cubic ordered SrZr₀.₅Ti₀.₅O₃ (Fm3̄m)
functional: HSE06
calculated bandgap energy: 3.93 eV

wurtzite SiGe (P63mc)
functional: HSE06@PBE
calculated bandgap energy: 0.97 eV
measured: Si0.5Ge0.5 (alloy, amorphous): optical gap 1.43 eV (film, hydrogenated a-Si,Ge:H, about 50 at.% Ge, magnetron sputtered, Tauc plot)

tetragonal Mo₂WReO₁₂ (I4mm), [001] axis strained by +2.4%, remaining dimensions unchanged
functional: SCAN
calculated bandgap energy: 0.00 eV

rhombohedral ordered In₀.₅Ga₀.₅S (R3m), using the InGaSe₂ cell parameters
functional: PBE+D3(BJ)
calculated bandgap energy: 0.52 eV

monoclinic In₆S₇ (P2₁/m)
functional: r2SCAN
calculated bandgap energy: 0.46 eV
measured: band gap 0.75 eV (intrinsic dark conductivity)

Mn2FeO3 (P-3m1)
functional: HSE06
calculated bandgap energy: 0.00 eV

wurtzite BeSe
functional: GW (G0W0 from PBE)
calculated bandgap energy: 4.44 eV
measured: BeSe (F-43m): band gap 4.0 eV

tetragonal LaTeCl (P4/nmm)
functional: PBE0
calculated bandgap energy: 1.80 eV

BaMgSe2 (R-3m), at 2 GPa
functional: HSE06@PBE
calculated bandgap energy: 2.53 eV

magnesite (MgCO₃)
functional: HSE06@PBE
calculated bandgap energy: 7.17 eV

rhombohedral Ga₃YO₆ (R3)
functional: PBEsol
calculated bandgap energy: 2.58 eV

antifluorite Li₂O, ε_biax = +2.4% in the (001) plane
functional: PBE0@PBE
calculated bandgap energy: 7.10 eV
measured: unstrained Li2O (Fm-3m): band gap 8.0 eV

orthorhombic CdAu₂Pt₄Li (Pmmm), (001) plane strained biaxially by +2.4%, remaining dimensions unchanged
functional: r2SCAN
calculated bandgap energy: 0.00 eV

brownmillerite In₂Sr₂O₅, +0.8% strain applied along the [100] axis
functional: HSE06@PBE
calculated bandgap energy: 2.26 eV

orthorhombic PbF₂ (P2₁2₁2₁), +4.5% [100]/[010] shear strain
functional: PBEsol
calculated bandgap energy: 4.02 eV
measured: unstrained PbF2 (Fm-3m): band gap 5.84 eV (298 K, reflectance)

tetragonal WSi2 (I4/mmm)
functional: revPBE
calculated bandgap energy: 0.00 eV
measured: WSi2 (hexagonal, P6222): band gap 0.4 eV (film, from temperature dependence of resistivity, resistivity versus temperature)